Computed values

NaCl·H2O (Pmma) by r2SCAN+rVV10 => bulk elastic modulus 25 GPa
AlH2Rb (Pnma) by r²SCAN => calculated density 2.23 g/cm^3, ΔE vs. competing phases 1 meV per atom, cohesive energy of the solid 2.50 eV/atom
Fe3Ni4Sb4 (I-42m) by r²SCAN => highest magnetic moment on any atom 3.27 μB, magnetic polarization J 0.72 T, absolute value of the spin polarization at EF 43 %, energy of the lowest non-ferromagnetic order relative to the ferromagnetic state 34 meV per magnetic atom
Co3Ta4 (I-43d) by PBE => magnetization M 0.00 Bohr magnetons per atom
K4PdSe5 (Pmma) by r2SCAN+rVV10 => magnetization M 0.00 Bohr magnetons per atom
tetrafluorosilane (SiF4) (I-43m) by r2SCAN+D4 => lattice energy UL 40.1 kJ/mol, non-dispersion-corrected lattice energy 22.7 kJ/mol
LaLiTl (P-62m) by r²SCAN => calculated density 7.01 g/cm^3, ΔE vs. competing phases 2 meV per atom, cohesive energy of the solid 2.94 eV/atom, density of states at the Fermi energy 0.92 per eV per atom
Al4Ba3O9 (C2), temperature: 1200 by PET-MAD, by classical dynamics at 300 K => linear thermal expansivity at 300 K by molecular dynamics using a universal machine-learned force field 8.9 ppm/°C
lead manganite (PbMnO3) (R-3) by r2SCAN+U+rVV10 => magnetization M 0.00 Bohr magnetons per atom
BiO6PZn2 (Pnma) by r²SCAN => r2SCAN electronic dielectric constant 3.79
K2LiO4V (C2/m) by r²SCAN => calculated VBM–CBM gap 4.39 eV
HgO (R-3) by r2SCAN+rVV10 => average volume per atom 18.6 Å^3/atom [measured: HgO (Imm2): volume 16.13 Å³/atom (diffraction)]